Simulation summary

| compound | symmetry | system | measured | method | remark | result |
|---|---|---|---|---|---|---|
| Ga3Cd3Si2SbO14 | P321 | - | - | evGW@r2SCAN | - | theoretical VBM–CBM gap 4.77 eV |
| C4H5NO4Se | P-1 | +1.6% uniaxial strain along [010] | - | HSE06+D3(BJ) | doubtful: a label or description may not fit the structure that was computed | strain energy per atom -0.025 meV/atom; uniaxial stress (tension positive) 0.067 GPa |
| Ag2RuO2F4 | C2/m | - | - | r2SCAN | - | median of the optical transition energies 1.918 eV |
| CuZr2Sb3 | P-4m2 | +2% biaxial strain in the (001) plane | - | PBEsol | - | lattice strain Δd/d_0 of the (001) planes -1.700 % |
| Ti3Zr2Si4 | P2_1/c | - | - | PET-OMAD-S (machine-learned potential) | - | E_f -1.00 eV per atom |
| PtRhMnTa | Pmmm | spins parallel | - | PBEsol | - | maximum local spin moment 2.331 μ_B; DOS within ~0.4 eV of E_F 0.700 states/eV per atom; degree of spin polarisation around E_F -14.78 % |
| Rh4SrP3 | P4/mmm | - | - | PBEsol | - | mean atomic volume 16.2 A^3/atom |
| cobalt digermanide | Cmce | - | - | PET-OMat-S (machine-learned potential) | - | bulk modulus B_0 123 GPa |
| InHg2CuS4 | Cm | -3.6% biaxial strain in the (100) plane | - | r2SCAN | - | maximum first-shell S–neighbour separation r_max 2.625 Å; lattice strain Δd/d_0 of the (100) planes 2.892 % |
| Al4Ga4Se7S | P3m1 | - | - | rVV10 | - | mean atomic volume 25.3 A^3/atom |
| Ga4CoSc5 | P4/mmm | -3% biaxial strain in the (001) plane | - | SevenNet-0 (machine-learned potential) | - | strain energy per atom 2.393 meV/atom; average in-plane stress (σ_xx + σ_yy)/2 (tensile > 0) -0.684 GPa |
| WTiRb2N4 | I-4 | +1% biaxial strain in the (001) plane | - | r2SCAN | - | mean atomic volume 18.8 A^3/atom |
| AlGa2ScN4 | Pm | +2.25% shear strain between [100] and [010] | - | PET-OMat-S (machine-learned potential) | - | strain energy per atom 1.560 meV/atom; shear stress 1.806 GPa |
| magnesium metagermanate | P2_1/m | at 2 GPa | MgGeO3 (Pbca) at ambient pressure: optical gap = 5.68 eV (polycrystal, 295 K, diffuse reflectance) | PBEsol+D3(BJ) | - | theoretical direct band gap 3.500 eV |
| PtNiCo2W2Ti2 | Cmmm | - | - | HSE06 | - | DOS within ~0.2 eV of E_F 0.597 states/eV per atom |
| GaCrF6 | P3 | - | - | HSE06 | - | D_calc 3.982 g/cm3; ⟨d_NN⟩ 1.900 Å; lattice parameter a 5.083 Å; unit-cell parameter c 13.18 Å |
| CdKRbO2 | I4mm | - | - | PBEsol | - | index of refraction at 193 nm 1.434; 193 nm extinction coefficient 0.565; long-wavelength index of refraction (isotropic average) 1.809 |
| Cu7Si2 | P-3m1 | at 12 GPa | - | PBEsol | - | mean atomic volume 11.0 A^3/atom |
| Ta2Ti2Se7Te | Pm | -3% biaxial strain in the (001) plane, other dimensions held | - | rMS-RPBEl | - | DOS within ~0.4 eV of E_F 0.423 states/eV per atom |
| Mg2Nb2O7 | C2/m | - | - | r2SCAN | - | mean atomic volume 13.4 A^3/atom |
| Hf5Ru3 | P4/mmm | on the lattice of Ti5Ru3 | - | TPSS | - | DOS within ~0.2 eV of E_F 0.548 states/eV per atom |
| Mg2FeO4 | Cmmm | spins 120° spiral | - | LDA | - | DOS within ~0.4 eV of E_F 0.491 states/eV per atom; maximum local spin moment 1.629 μ_B |
| SnZrTiS6 | R-3 | R-3 order with 0% unlike pairs | - | LDA | doubtful: it includes the strain energy of another functional's geometry | E_f -1.14 eV per atom |
| Ta2Co2AlP | I-42d | - | - | vdW-DF2 | - | mean atomic volume 16.0 A^3/atom |